Simulation summary

Within PBEsol, InN$_{2}$Sc (Amm2, #38) (remark: without LO-TO splitting) is found to have a highest Γ-point phonon frequency of 561 cm^-1.
Mg2ScPd3 (P4/mmm) was studied in PET-OMAD-S (machine-learned potential), where its elastic stiffness constant C$_{44}$ equals 52.56 GPa and its ν (Hill average) equals 0.369.
Within optB88-vdW, GeO$_{4}$Pt (Cmmm, #65) (same cell size and shape as SnPtO$_{4}$) is found to have an average DOS within approximately ±0.2 eV of the Fermi level of 0.224 states/eV per atom.
PdSe$_{2}$ (P2$_{1}$/c, #14) was studied in WC (remark: doubtful: the cell's symmetry or starting geometry may have kept it from a lower structure; without LO-TO splitting), where its highest Γ-point phonon frequency equals 236 cm^-1. In the lab, PdSe2 (orthorhombic puckered pentagonal layered, Pbca) shows a highest zone-centre phonon of 271.5 cm⁻¹ (300 K, Raman).
Sb3P (P-1) was studied in rVV10, where its volume per atom equals 30 Å3/atom.
Within SevenNet-l3i5 (machine-learned potential), TaNbAsP (Pc) is found to have a formation energy per atom of -0.8 eV per atom.
As$_{2}$Mg$_{2}$PSbSi$_{2}$ (C2, #5) (+3% (001) biaxial strain, out-of-plane dimension fixed) was studied in vdW-DF3-opt1, where its elastic strain energy equals 17.30 meV/atom and its average in-plane stress (tensile positive) equals 3.757 GPa.
Br6LiRb2Rh (#164) (+3% uniaxial strain along [11-20], other dimensions held) was studied in r2SCAN (remark: without LO-TO splitting), where its highest Γ-point phonon frequency equals 285 cm^-1.
Within PBEsol, CdS$_{4}$Se$_{2}$Zn$_{5}$ (P3m1, #156) (remark: without LO-TO splitting) is found to have a highest Γ-point phonon frequency of 337 cm^-1.
Within r2SCAN, Co$_{2}$N (Pnnm, #58) (biaxially strained by +1.6% in the (001) plane) is found to have an average DOS within approximately ±0.2 eV of the Fermi level of 0.803 states/eV per atom, an elastic strain energy of 5.753 meV/atom and an average in-plane stress (tensile positive) of 6.360 GPa.
Within HSE06, NaTlSe2S (Cm) (remark: doubtful: it includes the strain energy of another functional's geometry) is found to have an E$_{mix}$ (ref. NaTlS$_{3}$ and NaTlSe$_{3}$, both Cm) of 11.84 meV/atom.
Cu$_{2}$Ge$_{4}$MoTi (P4mm, #99) was studied in PBEsol (remark: without LO-TO splitting), where its highest Γ-point phonon frequency equals 282 cm^-1.
Within PBEsol, Cs2TaSCl5 (I4mm) (remark: without LO-TO splitting) is found to have a highest Γ-point phonon frequency of 461 cm^-1.
Ge$_{4}$Se$_{4}$SnTe (R3m, #160) was studied in optB86b-vdW, where its volume per atom equals 25 Å3/atom.
KRbMg2P2 (P4mm) was studied in PBEsol (remark: without LO-TO splitting), where its highest Γ-point phonon frequency equals 338 cm^-1.
AgAlSe2 (P-4m2) was studied in PBEsol (remark: doubtful), where its c-axis κ$_{lat}$ at 300 K equals 1.323 W m⁻¹ K⁻¹.
Within LDA, NTiV (P4/mmm, #123) (same cell size and shape as TiTaN) is found to have an average DOS within approximately ±0.2 eV of the Fermi level of 0.554 states/eV per atom and an average Fermi velocity of 2.455 10⁵ m/s.
CaMg$_{2}$Sb$_{2}$ (P$\bar{3}$m1, #164) (biaxially strained by +1% in the (0001) plane) was studied in PBEsol, where its cell length a equals 4.689 Å, its c equals 7.414 Å, its ρ$_{calc}$ equals 3.907 g cm⁻³, its nearest-neighbor distance averaged over all atoms equals 2.939 Å, its minimum distance from Ca to its nearest neighbors equals 3.245 Å and its maximum first-shell bond length around calcium equals 3.245 Å. Experimentally, unstrained CaMg2Sb2 (Al2CaSi2 type, P-3m1) has a density of 3.95 g/cm³ (direct density measurement). Experimentally, unstrained CaMg2Sb2 (CaAl2Si2 type, trigonal, P-3m1) has a = 4.66, c = 7.58 Å (literature diffraction).
BGaP$_{2}$ (R3m, #160) (+3% axial strain in the [1$\bar{1}$00] direction) was studied in rev-vdW-DF2, where its volume per atom equals 16 Å3/atom.
Within PET-MAD-S 1.6 (machine-learned potential), GaInSb$_{2}$ (P2/m, #10) (remark: doubtful) is found to have a formation energy per atom of 0.1 eV per atom.
GeTaTi$_{2}$ (Fm$\bar{3}$m, #225) was studied in r2SCAN, where its volume per atom equals 16 Å3/atom.
MoNbRu$_{4}$Ti$_{2}$ (P4/mmm, #123) was studied in optPBE-vdW, where its calculated electronic band gap equals 0.0 eV.
Al$_{2}$B$_{4}$N$_{3}$P$_{3}$ (C222, #21) was studied in MACE-MPA-0 (machine-learned potential) (remark: doubtful: it relaxed to a cell whose proportions differ from the given one's by over 8%; without LO-TO splitting), where its highest Γ-point phonon frequency equals 573 cm^-1.
Within HISS, 1T-PtS$_{2}$ (P$\bar{3}$m1, #164) (biaxially strained by +1.5% in the (10$\bar{1}$0) plane) is found to have a calculated electronic band gap of 1.8 eV. Experiment gives unstrained PtS2 (P-3m1) a band gap of 0.95 eV.